Computed values

Ti3PdN (space group Pm-3m, no. 221) | r²SCAN | calculated band gap 0.00 eV
AuGaS2 (space group Ibam, no. 72) | r2SCANh | calculated band gap 1.73 eV
PrMoO3 (space group Pnma, no. 62) | r2SCAN+U (remark: 4f levels left out) | calculated band gap 2.96 eV
Sr2Mg4InGa3N8 (space group P2/m, no. 10) | HSE06 | calculated band gap 2.48 eV
AgNbO3 (space group R-3) | an optimally tuned hybrid with spin-orbit coupling | calculated band gap 5.17 eV; vs experimental value: AgNbO3 (phase not stated): band gap = 2.8 eV (approximate)
MgAl4HfN6 (space group Cm, no. 8) | HSE06 | calculated band gap 4.92 eV
CsDySb2Te5 (space group Pnma, no. 62) | HSE06 (remark: 4f levels left out) | calculated band gap 1.30 eV
BiGa2Ge4SbTe12 (space group P1, no. 1) | HSE06 | calculated band gap 0.87 eV
YOsBeB (space group Pna21, no. 33) | r²SCAN | calculated band gap 0.17 eV
BaAuScTe3 (space group Cmcm, no. 63) | HSE06 | calculated band gap 0.96 eV
Ca2BeH2F4 (space group I-42m, no. 121) | r2SCAN+rVV10 | calculated band gap 4.21 eV
Mg8ZnN6 (space group P63/mcm, no. 193) | HSE06 | calculated band gap 2.20 eV
NdRhTe (space group F-43m, no. 216) | r2SCAN+rVV10 (remark: 4f levels left out) | calculated band gap 0.94 eV
BaTaNbO6 (space group P63, no. 173) | r2SCANh | calculated band gap 5.24 eV
Ca2Sn3O8 (space group C2/m, no. 12) | HSE06 | calculated band gap 4.16 eV
Mg2ZnO3 (space group Immm, no. 71) | TASK | calculated band gap 4.72 eV
Sm5Ir2O12 (space group I41/a, no. 88) | r²SCAN (remark: 4f levels left out) | calculated band gap 0.10 eV
CdTiN2 (space group Pna21, no. 33) | r²SCAN | calculated band gap 2.37 eV
Cu2O3 (space group Fdd2, no. 43) | r2SCAN+U | calculated band gap 0.39 eV
Al9Sb7Te3 (space group Imm2, no. 44) | HSE06 | calculated band gap 0.36 eV
GdAsO (space group Amm2, no. 38) | r²SCAN | calculated band gap 0.00 eV
AlGe2Si2As (space group P3m1, no. 156) | HSE06 | calculated band gap 1.32 eV
Pb4HfTiO8 (space group P-4b2, no. 117) | HSE06 | calculated band gap 2.96 eV
NaScTi2O6 (space group R-3, no. 148) | r²SCAN | calculated band gap 4.08 eV
monoclinic LiVO3 (space group C2/c) | DD-RSH-CAM | calculated band gap 6.52 eV; vs experimental value: band gap = 3.1 eV (powder, 295 K, diffuse reflectance)
HgZnSe2 (space group P3221, no. 154) | HSE06+D3 | calculated band gap 1.60 eV
TlCuCdTe2 (space group Pnma) | HSE06 | calculated band gap 1.25 eV
RaTcO3 (space group R-3m, no. 166) | HSE06 | calculated band gap 2.78 eV
Cs2Cd4ZnSnSe8 (space group C2/c, no. 15) | HSE06 | calculated band gap 1.89 eV
CuAlTeSe (space group I212121, no. 24) | DD-r2SCANH with spin-orbit coupling | calculated band gap 1.91 eV
SeO2 (space group P212121, no. 19) | HSE06 | calculated band gap 4.36 eV
AgCd3 (space group Pmmn) | r²SCAN | calculated band gap 0.00 eV